Simulation summary

| Compound | Symmetry | System | Theory | Remark | Result | experiment |
|---|---|---|---|---|---|---|
| CdHgBeTe3 | #44 | - | DFT (PBEsol) | - | theoretical smallest direct gap 0.607 eV | - |
| Zn2CuMgSe4 | #121 | - | r²SCAN+SOC | - | energy of formation -0.77 eV/atom | - |
| Zn3CdSeTe3 | #160 | - | N12 | - | theoretical band gap 0.92 eV | - |
| AlGaMg | #107 | - | HSE12s | - | theoretical band gap 0.00 eV | - |
| NiAs-type IrSb | - | - | MS1 | - | theoretical band gap 0.00 eV | - |
| ordered Ga0.75Al0.25Sb | #115 | - | DD-r²SCANH+SOC | - | theoretical smallest direct gap 0.800 eV | - |
| GaMg3Ba2 | #166 | - | HSE06 hybrid DFT | - | theoretical band gap 0.00 eV | - |
| calcium peroxide | #205 | - | DFT (PBEsol) | - | energy of formation -2.04 eV/atom | CaO2 (C11, I4/mmm): formation enthalpy = -652.7 kJ/mol (298.15 K) |
| CdPbBaO2Cl2 | #8 | - | DFT (PBEsol) | - | lowest optical phonon at the zone centre (negative if imaginary) 57.04 cm⁻¹; mean electronic relative permittivity 4.319; long-wavelength refractive index (mean over directions) 2.078 | - |
| CuAuCaSr | #38 | - | HSE06 hybrid DFT | doubtful: it includes the strain energy of another functional's geometry | energy of formation -0.41 eV/atom | - |
| SnPbGe2Si8 | P1 | +1.2% biaxial strain in the (010) plane | DFT (PBEsol) | - | energy relative to the unstrained cell 3.140 meV/atom; mean in-plane stress, positive in tension 1.817 GPa | - |
| Cd2Mg2S3Se | #156 | - | DFT (PBEsol) | without LO-TO splitting | top optical phonon 360 cm-1 | - |
| BCT-zinc oxide | - | - | DFT (PBEsol) | - | lowest optical phonon at the zone centre (negative if imaginary) 48.05 cm⁻¹ | - |
| Sc2Se2Te | Immm | - | PET-OMat-S (machine-learned potential) | - | bulk modulus 44 GPa | - |
| Ni2C | #189 | on the lattice of Ni2B | r2SCAN meta-GGA | - | mean distance to the nearest neighbour 2.023 Å; mean distance from the C site to its 9 nearest neighbours 2.163 Å | - |
| V2Rh3 | Immm | at 4 GPa | HSE06 hybrid DFT | - | theoretical band gap 0.00 eV | - |
| TlK4F5 | #79 | - | r2SCAN meta-GGA | doubtful: the cell's symmetry or starting geometry may have kept it from a lower structure | mean distance to the nearest neighbour 2.639 Å; lattice constant c 5.374 Å | - |
| Al2Ga2P3Sb | #35 | - | DFT (PBEsol) | - | mean electron mass 0.18 m_e | - |
| MoBa3O6 | #12 | -0.75% biaxial strain in the (001) plane | DFT (PBEsol) | - | static permittivity 37.5 | - |
| ZnCaBaAs2 | #36 | - | DFT (PBEsol) | doubtful | static permittivity 19.8 | - |
| WCo | Pmma | +1.5% biaxial strain in the (001) plane, other dimensions held | PET-MAD-S 1.6 (machine-learned potential) | - | lowest optical phonon at the zone centre (negative if imaginary) 42.16 cm⁻¹ | - |
| AgBSe2 | #122 | - | DFT (PBEsol) | - | theoretical band gap 1.63 eV | - |
| niobium monosulfide | #221 | - | rMS-RPBEl | - | density of states within about 0.2 eV of the Fermi level 0.510 states/eV per atom | - |
| CoFe2Ir6Zr3 | #12 | - | HSE06 hybrid DFT | doubtful: the cell isn't fully relaxed | energy of formation -0.73 eV/atom | - |
| ZrHfAl4N4 | #10 | - | HSE06+D3(BJ) | - | theoretical band gap 0.00 eV | - |
| AuSr2As | #166 | - | HSE06 hybrid DFT | doubtful: it includes the strain energy of another functional's geometry | energy relative to the Fm-3m structure 36.21 meV/atom | - |
| ZnCu3La4 | #123 | at 8 GPa | HSE06 hybrid DFT | - | density of states within about 0.2 eV of the Fermi level 0.807 states/eV per atom | - |
| Rh2BaSb2 | #139 | - | SevenNet-l3i5 (machine-learned potential) | doubtful: it relaxed to a cell whose proportions differ from the given one's by over 8% | volume 24.9 Å³/atom | - |
| TaLaSr2Se6 | #148 | - | r2SCAN meta-GGA | doubtful | mean electronic relative permittivity 8.536; long-wavelength refractive index (mean over directions) 2.922 | - |
| Ti2Pt2GaSb | I-42d | - | PBEsol+DMFT | - | largest lasting moment of a d shell in the paramagnet 0.000 μB; largest instantaneous moment of a d shell 1.587 μB | - |
| silver diphosphide | #14 | +2% biaxial strain in the (100) plane | DFT (PBEsol) | - | lowest optical phonon at the zone centre (negative if imaginary) 56.39 cm⁻¹; mean lattice thermal conductivity at 300 K 1.327 W/(m K); mean lattice thermal conductivity at 300 K with a single isotope of each element 1.329 W/(m K) | unstrained AgP2 (P21/c): thermal conductivity = 1.2 W/(m K) (polycrystal, 295 K, less the electrons' part, lattice part of the measured thermal conductivity) |
| HfNb2CN2 | I4mm | - | optB88-vdW | - | density of states within about 0.2 eV of the Fermi level 0.313 states/eV per atom | - |